{"formula": "antifluorite rubidium(I) oxide", "case": "pressure: 0.5 GPa", "xc": "HSE06", "V/N [A^3/atom]": 25, "measured": "Rb2O (Fm-3m) at ambient pressure: volume = 25.52 Å³/atom (diffraction)"}
{"formula": "RuIr2Si2", "sg": "P-3m1, trigonal", "xc": "r2SCAN", "V/N [A^3/atom]": 14}
{"formula": "SiGe", "sg": "P-4m2, tetragonal", "case": "(100)-plane biaxial strain: +0.5%", "xc": "r2SCAN", "V/N [A^3/atom]": 22}
{"formula": "Ta3NiO8", "sg": "Cm, monoclinic", "xc": "r2SCAN", "V/N [A^3/atom]": 13}
{"formula": "MgZn7Se8", "sg": "I-42m, tetragonal", "xc": "PBEsol", "V/N [A^3/atom]": 23}
{"formula": "Ti3Pd5", "sg": "P4/mmm, tetragonal", "case": "pressure: 15 GPa", "xc": "MEAM (force field)", "V/N [A^3/atom]": 14}
{"formula": "CaZrSiGeO7", "sg": "P1, triclinic", "case": "(001)-plane biaxial strain: -1.6%", "xc": "PET-OMat-S (machine-learned potential)", "V/N [A^3/atom]": 13}
{"formula": "Ga2B3N5", "sg": "Cm, monoclinic", "case": "(010)-plane biaxial strain: -0.75%", "xc": "HSE06", "V/N [A^3/atom]": 8}
{"formula": "Na2SeS", "sg": "P6_3mc, hexagonal", "case": "(10-10)-plane biaxial strain: +0.8%", "xc": "LDA", "V/N [A^3/atom]": 22}
{"formula": "AgSn2Sb", "sg": "P2/m, monoclinic", "case": "P2/m configuration, 67% heteroatomic pairs", "xc": "PET-MAD-S 1.6 (machine-learned potential)", "V/N [A^3/atom]": 26}
{"formula": "MoAu", "sg": "Pm-3m", "xc": "LDA", "V/N [A^3/atom]": 16}
{"formula": "Mo2As3", "sg": "C2/m", "case": "+0.8% biaxial strain in the (001) plane", "xc": "PBEsol", "V/N [A^3/atom]": 17}
{"formula": "PdAg2Cu3Sn6", "sg": "P3m1, trigonal", "case": "+2% uniaxial strain parallel to [0001]", "xc": "PBEsol", "V/N [A^3/atom]": 20}
{"formula": "barium hexafluorostannate (BaSnF6)", "sg": "Fm-3m, cubic", "xc": "HSE06", "V/N [A^3/atom]": 24}
{"formula": "Cu4Ag2Al9", "sg": "C2, monoclinic", "xc": "r2SCAN", "V/N [A^3/atom]": 15}
{"formula": "Zr3TiSe8", "sg": "Cmmm, orthorhombic", "xc": "PBEsol", "V/N [A^3/atom]": 25}